We ran GFN1-xTB (tight binding) on In6PAs5 [Cm] (-1.5% biaxial strain in the (100) plane) and found that its cell volume per atom is 27.6 A^3/atom.

We ran DFT (PBEsol) on YIn2N3 [P-3m1] and found that its cell volume per atom is 13.1 A^3/atom.

When SbNiO3 [P4mm, tetragonal] is calculated with DFT (PBE), the cell volume per atom is 11.5 A^3/atom.

We ran DFT (PBE) on BaCaTi2O6 [I4mm, tetragonal] and found that its cell volume per atom is 13.3 A^3/atom.

When monoclinic Ag2CO3 (-1.6% uniaxial strain parallel to [010]) is calculated with DFT (r2SCAN), the cell volume per atom is 12.5 A^3/atom. In experiments on unstrained Ag2CO3 (P21/m), the volume is 12.57 Å³/atom (diffraction).

We ran DFT (r2SCAN) on SnZnSeTe [P3m1] and found that its cell volume per atom is 33.2 A^3/atom.

When MnFe6Pt2Pd [P4mm, tetragonal] (+0.5% uniaxial strain parallel to [001]) is calculated with DFT (PBEsol), the cell volume per atom is 12.3 A^3/atom.

We ran DFT (PBEsol) on TiTaO4 [P-421m, tetragonal] (-0.75% equibiaxial strain in (001)) and found that its cell volume per atom is 11.1 A^3/atom.

We ran GFN1-xTB (tight binding) on GeSi5C6 [P3m1, trigonal] (at 2 GPa) and found that its cell volume per atom is 11.3 A^3/atom.

When TiVGe2Si2 [F222] is calculated with DFT (r2SCAN), the cell volume per atom is 14.1 A^3/atom.

When NiPdGe2 [Pmn21, orthorhombic] is calculated with DFT (LDA), the cell volume per atom is 14.3 A^3/atom.

When PbZn5S3Se3 [P3m1, trigonal] is calculated with DFT (PBE), the cell volume per atom is 24.0 A^3/atom.